V4OsSi3 (P-4m2) / r2SCAN / energy of formation -0.47 eV per atom
Hf2Zr2CN3 (No. 166) / PBEsol / energy of formation -1.71 eV per atom
AcIr (Pnma) / r2SCAN / energy of formation -0.62 eV per atom
Cs2AgAlF6 (No. 166) / r²SCAN+rVV10 / energy of formation -3.10 eV per atom
CdGe5Te6 (No. 156) / r²SCAN+rVV10 / energy of formation -0.09 eV per atom
Ni3Ga3Ge4 (No. 229) / r2SCAN / energy of formation -0.13 eV per atom
KBaCu2Sb2 (No. 164) / r2SCAN / energy of formation -0.57 eV per atom
C15 Laves phase TaV2 / PBEsol / energy of formation -0.11 eV per atom
WC-type HfS (No. 187) / r2SCAN / energy of formation -1.71 eV per atom
CsLaHg2Cd2 (No. 194) / r2SCAN / energy of formation -0.35 eV per atom
Li2VO3(OH) (Pmn21) / r2SCAN / energy of formation -2.23 eV per atom
RbLiS (P4/nmm) / r2SCAN / energy of formation -1.39 eV per atom
LiSn (No. 221) / r²SCAN+rVV10 / energy of formation -0.32 eV per atom [lab value: LiSn (ζ): formation enthalpy = -70.2 kJ/mol]
Sc2O3 (R-3c) / r2SCAN / energy of formation -3.82 eV per atom [lab value: Sc2O3 (Ia-3): formation enthalpy = -455.4 kcal/mol, or -3.95 eV/atom (298 K)]
NaLuRuH6 (No. 216) / r2SCAN / energy of formation -0.57 eV per atom
Tl4HfSe4 (No. 215) / r²SCAN+rVV10 / energy of formation -0.70 eV per atom
BiVO4 (No. 63) / PBE / energy of formation -1.95 eV per atom
CuHS (No. 164) / r²SCAN+D4 / energy of formation -0.13 eV per atom
Ta3SeI7 (P63mc) / rev-vdW-DF2 / energy of formation -0.52 eV per atom
Pt4Cu3In (No. 229) / r2SCAN / energy of formation -0.24 eV per atom
Zr5Al3 (No. 193) / r²SCAN+rVV10 / energy of formation -0.39 eV per atom [lab value: Zr5Al3 (I4/mcm): formation enthalpy = -384 kJ/mol (Knudsen effusion)]
Li2WO4-II / r2SCAN / energy of formation -2.42 eV per atom [lab value: Li2WO4 (hexagonal, R-3): formation enthalpy = -1603.7 kJ/mol (298 K)]
NaCa2ScO4 (Fmm2) / r2SCAN / energy of formation -3.11 eV per atom
alpha-Ta3Ge / r²SCAN+rVV10 / energy of formation -0.32 eV per atom